Simulation summary

1. Ta$_2$HfC$_3$ in I4/mmm, #139: DFT-PBEsol density of states within about 0.2 eV of the Fermi level 0.292 states/eV per atom
2. wurtzite AlP in P6$_3$mc, #186, +3% strain applied along the [11$\bar{2}$0] axis: PET-OMat-S (machine-learned potential) volume 21 Å³/atom
3. GeSi5N8 in I-4, +3% biaxial strain in the (110) plane: DFT-PBE lattice constant c 6.782 Å, density 3.678 g/cm³, mean distance to the nearest neighbour 1.775 Å, shortest distance from Si to its first shell of neighbours 1.744 Å, longest distance from Si to its first shell of neighbours 1.815 Å, strain normal to the (110) plane -1.636 %
4. K2TaBiO6 in P4/mmm, at 4 GPa: DFT-PBEsol volume 13 Å³/atom
5. ordered Sn$_{0.5}$Si$_{0.5}$O$_2$ in Cmmm, #65, +1.6% strain applied along the [100] axis: DFT-r2SCAN volume 10 Å³/atom
6. ordered InP$_{0.125}$As$_{0.875}$ in R3, #146, +0.75% strain applied along the [1$\bar{1}$00] axis: DFT-PBE energy relative to the unstrained cell 0.279 meV/atom, uniaxial stress, positive in tension 0.473 GPa
7. Al$_2$Hf$_4$CN in P$\bar{3}$m1, #164: DFT-PBE density 10.13 g/cm³, mean distance to the nearest neighbour 2.433 Å, lattice constant a 3.239 Å, lattice constant c 14.32 Å, mean distance from the Hf site to its 3 nearest neighbours 2.257 Å
8. TaLaO$_4$ in Cmc2$_1$, #36, (001)-plane biaxial strain: -1.5%: PET-MAD-S 1.6 (machine-learned potential) energy relative to the unstrained cell 3.953 meV/atom, mean in-plane stress, positive in tension -3.141 GPa
9. AlGa$_2$As$_3$ in Imm2, #44, +0.8% strain applied along the [010] axis: PBE+D3 volume 23 Å³/atom
10. AlInSc$_3$N$_5$ in R3m, #160: HSE03 theoretical band gap 1.8 eV
11. ordered Na$_{0.5}$Li$_{0.5}$Ge in C2, #5: DFT-PBE density of states within about 0.4 eV of the Fermi level 0.330 states/eV per atom
12. HfGeO4 in I41/a, at 20 GPa: LAK volume 10 Å³/atom; vs lab value: HfGeO4 (I41/a) at ambient pressure: volume = 10.34 Å³/atom (diffraction)
13. MoP in P63/mmc, +3% biaxial strain in the (0001) plane: DFT-r2SCAN (remark: without LO-TO splitting) top optical phonon 437 cm-1; vs lab value: unstrained MoP (P-6m2): highest zone-centre phonon = 409 cm⁻¹ (single crystal, Raman at room temperature)
14. Ta$_2$LiNaO$_6$ in R3, #146: DFT (LDA) volume 11 Å³/atom
15. Ge$_2$VSbTe$_5$ in P3m1, #156: DFT (LDA) net moment 0.2 μB/atom
16. Sn$_2$Ge$_2$SSe$_3$ in Pm, #6: mBJ theoretical band gap 0.9 eV
17. SrAl2ZrO6 in R32, at 12 GPa: WC (remark: doubtful) hole mass (harmonic mean over directions) 1.095 m_e
18. La2NiTiO6 in P4/mmm: RPBE (remark: doubtful) net moment 0.1 μB/atom
19. ordered InP$_{0.5}$As$_{0.5}$ in R3m, #160, (0001)-plane biaxial strain: -1.2%: GFN1-xTB (tight binding) volume 27 Å³/atom
20. AlSi$_3$ in P$\bar{6}$m2, #187: rSCAN (remark: doubtful) mean Fermi velocity 13.05 10⁵ m/s
21. GaS, sheet, +1.2% biaxial strain in its plane: RPBE theoretical smallest direct gap 1.882 eV
22. rock-salt YS in Fm-3m: DFT (LDA) density of states within about 0.2 eV of the Fermi level 0.430 states/eV per atom, mean Fermi velocity 9.177 10⁵ m/s, shear modulus (Hill average) 51.45 GPa, Young's modulus (Hill average) 133.8 GPa, elastic constant C11 278.4 GPa, elastic constant C12 28.05 GPa; vs lab value: shear modulus = 48.88 GPa (single crystal, isotropic average of ultrasonic single-crystal elastic constants), Young's modulus = 125.5 GPa (single crystal, isotropic average of ultrasonic single-crystal elastic constants), C11 = 250 GPa, C12 = 20 GPa
23. Al$_2$LuLaO$_6$ in Imm2, #44, biaxially strained by -1.5% in the (100) plane, cell otherwise fixed: DFT-PBE theoretical smallest direct gap 4.466 eV
24. wurtzite MgO in P63mc: DFT (LDA) theoretical band gap 3.2 eV; vs lab value: MgO (magnesia, Fm-3m): band gap = 7.8 eV